First-principles data

AlPd$_4$Sc$_5$ [P4/mmm] by r²SCAN -> bulk modulus B 109 GPa
AgCuF$_6$Zn [P$\bar{3}$1c] by r²SCAN -> conduction-band effective mass parallel to the ab plane 9.1 mₑ
Cl$_6$NpY [C2] by r²SCAN+rVV10 -> average volume per atom 31.2 A^3/atom
AgCl$_4$CsCu [P2$_1$/m] by HSE -> calculated minimum direct band gap 1.36 eV
C$_{17}$H$_{13}$ClO$_6$ [P$\bar{1}$] by r²SCAN+rVV10 -> calculated band gap 4.01 eV
C$_4$H$_2$N$_2$O$_4$ [P2$_1$2$_1$2$_1$] by r²SCAN+rVV10 -> average volume per atom 9.5 A^3/atom; vs experiment: volume 9.84 Å³/atom (2 K, diffraction)
FeH$_2$O$_6$P$_2$Rb [P6$_3$mc] by r²SCAN+U -> conduction-band effective mass parallel to the ab plane 4.6 mₑ
AuIn$_2$Y$_3$ [P4/mmm] by r²SCAN -> average QTAIM atomic volume of Y 17.5 Å3, average QTAIM atomic volume of Au 31.1 Å3, average QTAIM atomic volume of In 34.5 Å3
C$_4$H$_{10}$ClN [Pnma] by r²SCAN+rVV10 -> electron effective mass m$_e$* along the b direction 1.0 mₑ, m$_e$* along a 1.1 mₑ, electron effective mass m$_e$* along the c direction 1.1 mₑ
ordered InAs$_{0.25}$P$_{0.75}$ [Amm2] by r²SCAN+rVV10 -> avg. Bader charge (In) 0.93 e, avg. Bader charge (As) -0.86 e, avg. Bader charge (P) -0.96 e
Au$_4$CaYZn$_2$ [P4/mmm] by r²SCAN -> worst-axis ρ$_{0λ}$ 11.7 ×10⁻¹⁶ Ω m²
CoIrRbS$_3$ [P2$_1$/m] by r²SCAN -> Co quadrupolar coupling constant C$_Q$ (absolute value) 52.5 MHz, highest ν$_{NQR}$(Co) 11.1 MHz